Simulation summary

When a sheet of Hf2ZrTaSe8 (+1% uniaxial strain in its plane, at right angles to a shortest lattice vector) is calculated with WC, the density of states within about 0.2 eV of the Fermi level is 0.312 states/eV per atom.
When MgB2Cl8 (space group P-3m1) is calculated with DFT-r2SCAN (remark: doubtful: it includes the strain energy of another functional's geometry), the formation energy is -1.19 eV per atom.
When BiInSe2Te (space group R3m, rhombohedral) is calculated with PET-OMAD-S+D3(BJ) (machine-learned potential), the bulk modulus is 54 GPa.
When m-ZrO2 (+1.2% [100] uniaxial strain) is calculated with SevenNet-l3i5 (machine-learned potential), the volume is 12.3 Å³ per atom. Experimentally, unstrained ZrO2 (P21/c) has a volume of 11.72 Å³/atom (diffraction).
When Ba2RuNbO6 (space group P4/mmm) (at 1.5 GPa) is calculated with SCAN, the net magnetic moment is 0.01 μB per atom.
We ran HSE06@PBE on CuPt-ordered In0.5Al0.5P (-1.5% (0001) biaxial strain) and found that its calculated band gap is 1.93 eV. When In0.5Al0.5P (zincblende random alloy, F-43m) is measured, the smallest direct gap is 2.6 eV (film, low-temperature optical absorption).
When Au5AgSn6 (space group P-3m1) is calculated with DFT-PBEsol, the volume is 22.5 Å³ per atom.
We ran DFT-PBEsol on CdHgPBr (space group Pmm2, orthorhombic) (+1.5% [010] uniaxial strain) and found that its energy relative to the unstrained cell is 1.699 meV/atom and its uniaxial stress, positive in tension is 1.287 GPa.
We ran DFT (LDA) on ScPb2SbO6 (space group Imm2, orthorhombic) (-0.8% (100) biaxial strain) and found that its mean electron effective mass is 0.34 electron masses.
When HfTiS4 (space group P-3m1) (+2% biaxial strain in the (0001) plane) is calculated with GW (G0W0@PBE), the calculated band gap is 1.04 eV.
When ordered Cs0.5Rb0.5BiF4 (space group P2/m, monoclinic) (+1% (010) biaxial strain) is calculated with DFT-PBEsol, the energy relative to the unstrained cell is 0.842 meV/atom and the mean in-plane stress, positive in tension is 0.700 GPa.
When SrNi2ZrO6 (space group P4/mmm, tetragonal) (under 12 GPa) is calculated with DFT-PBEsol, the density of states within about 0.2 eV of the Fermi level is 0.245 states/eV per atom.